Simulation summary

Q: What does PBEsol, at 300 K with vibrations give for Al5Mo (space group #182)?
A: The V(300 K) from PBEsol including phonons is 15.34 Å³ per atom.
Experiment gives it a volume of 15.43 Å³/atom (diffraction).

Q: What does r²SCAN give for Li5Si2Sr (space group #166)?
A: The magnetization M is 0.00 μ_B/atom.